{"compound": "K2Li2Te4Ti", "space_group": "#21", "method": "r2SCAN", "calculated smallest direct gap [eV]": 1.321}
{"compound": "NaNCO", "space_group": "R3m", "system": "at 5 GPa", "method": "PBEsol", "calculated smallest direct gap [eV]": 4.689}
{"compound": "WMo2Se2Te4", "space_group": "P3m1", "system": "-1% biaxial strain in the (0001) plane", "method": "LDA", "calculated smallest direct gap [eV]": 0.894}
{"compound": "HfMgO5Si", "space_group": "#9", "system": "at 4 GPa", "method": "HSE06", "calculated smallest direct gap [eV]": 6.286}
{"compound": "CdZn4Se5", "space_group": "R3m", "method": "r2SCAN+SOC", "calculated smallest direct gap [eV]": 1.282, "measured": "Cd0.2Zn0.8Se (alloy, zincblende, F-43m): band gap 2.37 eV (film, 300 K, spectroscopic ellipsometry)"}
{"compound": "SiGe", "space_group": "P-4m2", "system": "+3% uniaxial strain along [100]", "method": "HSE12s", "calculated smallest direct gap [eV]": 0.741}
{"compound": "BIn2NP2", "space_group": "#8", "system": "keeping the Ga2BNP2 lattice", "method": "HSE06", "remark": "doubtful", "calculated smallest direct gap [eV]": 0.781}
{"compound": "PbO (plumbous oxide)", "space_group": "#44", "system": "(001) plane strained biaxially by +0.8%", "method": "TASK", "calculated smallest direct gap [eV]": 2.748, "measured": "unstrained PbO (P4/nmm): smallest direct gap 2.84 eV (300 K, optical absorption)"}
{"compound": "Mg2ZrO4", "space_group": "C2/m", "method": "PBEsol", "calculated smallest direct gap [eV]": 3.893}
{"compound": "HgMg6Se3Te4", "space_group": "#160", "method": "LDA", "calculated smallest direct gap [eV]": 0.705}
{"compound": "Br4ClILu2", "space_group": "#1", "method": "TASK", "calculated smallest direct gap [eV]": 5.059}
{"compound": "Al7As2Sb5", "space_group": "#160", "method": "HSE06", "calculated smallest direct gap [eV]": 1.065}
{"compound": "CdHgTe4Zn2", "space_group": "#6", "method": "HSE06", "calculated smallest direct gap [eV]": 1.268}
{"compound": "Be3S2Se2Zn", "space_group": "#160", "system": "(0001) plane strained biaxially by -1.5%", "method": "HSE06", "calculated smallest direct gap [eV]": 3.666}
{"compound": "AlGa3PSb3", "space_group": "#8", "method": "r2SCAN+D3(BJ)", "calculated smallest direct gap [eV]": 0.417}
{"compound": "GaInSTe2", "space_group": "#9", "method": "r2SCAN", "calculated smallest direct gap [eV]": 1.754}
{"compound": "As2B3GaSb2", "space_group": "#8", "system": "under uniaxial strain of +1% in the [010] direction", "method": "r2SCAN", "remark": "doubtful: the gap is so narrow that the bands may be crossed or inverted", "calculated smallest direct gap [eV]": 0.234}
{"compound": "Al4BNP4", "space_group": "#160", "method": "B3PW91", "calculated smallest direct gap [eV]": 1.728}
{"compound": "antiperovskite BiMg3N", "system": "at 10 GPa", "method": "GLLB-SC", "calculated smallest direct gap [eV]": 2.160}
{"compound": "CdCu2SSe3Si", "space_group": "#8", "method": "PBE0", "calculated smallest direct gap [eV]": 2.364}
{"compound": "CsCl-type KH", "space_group": "Pm-3m", "system": "-2.4% biaxial strain in the (001) plane", "method": "r2SCAN+D4", "calculated smallest direct gap [eV]": 3.990}
{"compound": "AsGa4P2Sb", "space_group": "#115", "method": "HSE06", "calculated smallest direct gap [eV]": 1.267}
{"compound": "Cd2CuGaSe4", "space_group": "#82", "system": "(110) plane strained biaxially by -1.2%", "method": "HSE06", "calculated smallest direct gap [eV]": 1.226, "energy relative to the unstrained cell [meV/atom]": 2.215, "mean in-plane stress, positive in tension [GPa]": -1.171}
{"compound": "Al2GaInP2Sb2", "space_group": "#3", "method": "HSE06", "calculated smallest direct gap [eV]": 0.949}
{"compound": "2H-tungsten(IV) sulfide", "method": "rev-vdW-DF2", "calculated smallest direct gap [eV]": 1.802, "measured": "smallest direct gap 2.0 eV (300 K, A exciton transition energy, exciton binding not added)"}
{"compound": "YAgS2", "space_group": "P-421m", "method": "DD-r2SCANH", "calculated smallest direct gap [eV]": 2.533}
{"compound": "Al2La2O2SSe3", "space_group": "#26", "method": "optB88-vdW", "calculated smallest direct gap [eV]": 1.613}
{"compound": "KMg2GaO4", "space_group": "I-42m", "method": "r2SCAN50+SOC", "calculated smallest direct gap [eV]": 7.781}
{"compound": "Cd2Mg2S3Se", "space_group": "#25", "method": "HISS+SOC", "calculated smallest direct gap [eV]": 3.200}
{"compound": "Ba2N4TiZr", "space_group": "#82", "method": "HSE06", "calculated smallest direct gap [eV]": 3.136}
{"compound": "MgHgS2", "space_group": "R3m", "system": "at 2 GPa", "method": "PBEsol0", "calculated smallest direct gap [eV]": 2.357}
{"compound": "AlSiTe3", "space_group": "#12", "system": "(001) plane strained biaxially by +1.5%", "method": "HSE06", "calculated smallest direct gap [eV]": 1.802}